* sulvanite-type copper niobium sulfide, using the r²SCAN-relaxed structure: LC-ωPBE calculated band gap 7.36 eV
* K2NiF4-type distrontium ruthenate: r²SCAN isotropic shear modulus 78.1 GPa, isotropic Young's modulus 199 GPa, isotropic Poisson's ratio 0.274, elastic constant C11 314 GPa, elastic constant C12 63.0 GPa, elastic constant C13 79.4 GPa [observed: shear modulus 66.8 GPa (a Voigt average, at room temperature, from the elastic constants, on a single crystal), C11 232 GPa (single crystal, 300 K, resonant ultrasound spectroscopy), C12 106 GPa (single crystal, 300 K, resonant ultrasound spectroscopy), C13 85 GPa (tetragonal layered perovskite, single crystal, 4 K, resonant ultrasound spectroscopy)]
* rock-salt calcium oxide in Fm-3m, cubic: PET-MAD, harmonic, on a structure that the potential relaxed and DFT didn't TO phonon at Γ 281 cm⁻¹ [observed: zone-centre TO phonon 295 cm⁻¹]
* monoclinic Tl2CeP2S7 in P2_1/c, monoclinic: r2SCAN+rVV10 volume 25.1 Å³ per atom [observed: volume 25.06 Å³/atom (175 K, diffraction)]
* tetragonal copper iron selenide in P-42m, tetragonal: HSE (remark: in its own antiferromagnetic order) net moment 0.00 μB per atom
* rhombohedral potassium magnesium carbonate in R-3m, rhombohedral: MS2 lattice constant a 5.142 Å, lattice constant c 17.359 Å [observed: a = 5.155, c = 17.31 Å (298 K, synchrotron powder XRD)]
* tetragonal pentaniobium trisilicide in I4/mcm, tetragonal: BEEF-vdW lattice constant a 6.599 Å, lattice constant c 11.920 Å [observed: a = 6.571, c = 11.889 Å (α, Cr5B3 type)]
* tetragonal trinickel phosphide in I-4, tetragonal: HSE06+D3 volume 10.3 Å³ per atom [observed: volume 10.98 Å³/atom (diffraction)]
* hexagonal cesium arsenide in P6_3cm, hexagonal: vdW-DF-cx lattice constant a 10.600 Å, lattice constant c 11.044 Å [observed: a = 10.783, c = 11.147 Å (293 K, diffraction)]
* Ta2NiS5 in Cmcm: PBE+U volume 22.9 Å³ per atom
* Sr2PbO4-type cadmium stannate: B3LYP calculated least direct gap 2.23 eV
* C15 NbCo2 in Fd-3m: r²SCAN net moment 1.11 μB per atom
* tetragonal CsPb2Br5: rVV10, Reuss's bound, as under hydrostatic pressure bulk modulus 18 GPa [observed: bulk modulus 11.5 GPa (tetragonal layered, high-pressure diffraction)]
* zircon (ZrSiO4), using the r²SCAN-relaxed structure: DD-RSH-CAM with spin-orbit coupling calculated least direct gap 8.35 eV
* half-Heusler YNiSb: PBE+D3 volume 20.7 Å³ per atom [observed: volume 20.96 Å³/atom (diffraction)]
* D8₈ Mn5Si3: HSE06+D3 lattice constant a 6.983 Å, lattice constant c 4.837 Å [observed: a = 6.898, c = 4.802 Å (hexagonal D8_8)]
* C15 LuRh2 in Fd-3m: r2SCAN+rVV10 volume 16.8 Å³ per atom [observed: volume 16.99 Å³/atom (diffraction)]
* Cr2O3 in R-3c: vdW-DF-cx (remark: without LO-TO splitting) top optical phonon 639 cm⁻¹
* B1 strontium oxide: r2SCANh electronic permittivity 3.39 [observed: electronic permittivity 3.2 (rock-salt)]
* zinc-blende CdTe in F-43m: revPBE+D3 lattice constant a 6.488 Å [observed: a = 6.482 Å (zinc blende)]
* orthorhombic thallium tantalum sulfide (TlTaS3) in Pnma, orthorhombic: vdW-DF3-opt2 lattice constant a 9.196 Å, lattice constant b 3.494 Å, lattice constant c 14.248 Å [observed: a = 9.228, b = 3.503, c = 14.209 Å (diffraction, on the paper's own axes)]
* spinel CdCr2S4 in Fd-3m, on the r2SCAN structure: r2SCAN with independent particles and HSE06's gap, where absorption reaches 1 per μm (remark: by direct transitions alone, 0.52 eV above the indirect gap) calculated optical gap 2.50 eV [observed: optical gap 1.6 eV (spinel, 298 K)]
* orthorhombic indium vanadate: LAK volume 13.8 Å³ per atom [observed: volume 13.53 Å³/atom (diffraction)]
* B2 YRh in Pm-3m: r2SCAN0 lattice constant a 3.414 Å [observed: a = 3.409 Å]
* NbFeSb in F-43m: revPBE bulk modulus 160 GPa
* tetragonal barium neodymium copper oxide (BaNd2CuO5) in P4/mbm, tetragonal: LDA energy of formation -2.90 eV per atom
* hexagonal titanium aluminum nitride (Ti2AlN) in P6_3/mmc, hexagonal: AM05 lattice constant a 2.959 Å, lattice constant c 13.548 Å [observed: a = 2.994, c = 13.61 Å (H phase, hexagonal)]
* B2 cobalt aluminide in Pm-3m, cubic: r2SCANh elastic constant C33 292 GPa, elastic constant C44 157 GPa, elastic constant C66 157 GPa
* cubic lithium fluoride in Fm-3m, cubic: B3LYP isotropic shear modulus 50.0 GPa, isotropic Young's modulus 122 GPa, isotropic Poisson's ratio 0.224, elastic constant C11 118 GPa, elastic constant C12 51.9 GPa, elastic constant C13 51.9 GPa [observed: shear modulus 51.5 GPa (treated as isotropic solid), Young's modulus 91 GPa, Poisson's ratio 0.214, C11 114 GPa (single crystal, 298 K, adiabatic), C12 42 GPa (single crystal, 300 K)]
* kyawthuite (bismuth antimonate): HSE electronic permittivity 4.60
* tetragonal TiAu2 intermetallic in I4/mmm, tetragonal: r2SCAN+D4 lattice constant a 3.423 Å, lattice constant c 8.563 Å [observed: a = 3.419 Å]
* SnP2S6 in R3, on the r2SCAN+rVV10 structure: DD-RSH-CAM with spin-orbit coupling calculated band gap 2.58 eV [observed: band gap 2.3 eV (layered rhombohedral R3, single crystal, UV-Vis-NIR transmission)]